First-principles data

According to DFT (r2SCAN), TaZrMo₂P₄ [Pmm2, No. 25] has a ΔE_f of -0.92 eV per atom. According to MS-PBEl, Hf₃PtS₇Te [R3m, No. 160] has a mean atomic volume of 23.6 A^3/atom. Experiment gives unstrained SiC (4H, P63mc) a band gap of 3.2 eV (scanning tunnelling spectroscopy). According to hybrid DFT (HSE06), SiC [P3m1] (+3% uniaxial strain along [11-20]) has a calculated bandgap energy of 2.30 eV. According to hybrid DFT (HSE06), Mg₃BN₃ (magnesium boronitride) [P4/mmm, No. 123] (+2.4% uniaxial strain parallel to [110]) has a calculated bandgap energy of 1.21 eV.